Q: What does r2SCAN meta-GGA give for HgTl3 (Pm-3m)?
A: The volume is 28.8 Å³ per atom.

Q: What does G0W0 from r²SCAN give for wurtzite ZnTe (P63mc) (start: r²SCAN)?
A: The least direct gap by G0W0 from r2SCAN is 2.63 eV and the excess of the least direct gap over the band gap by G0W0 from r2SCAN is 0.00 eV.
Measurements on ZnTe (P63mc) find a band gap of 2.3 eV (nanostructure, micro-photoluminescence of single nanowires at room temperature).

Task: estimate the HSE06 hybrid DFT result for elpasolite cesium sodium lanthanum bromide (Fm-3m).
Answer: computed band gap 5.51 eV

Task: estimate the DFT (PBEsol) result for La4P3Se (Pm-3m).
Answer: resistivity at 300 K of a square wire 8 nm wide 48.9 μΩ cm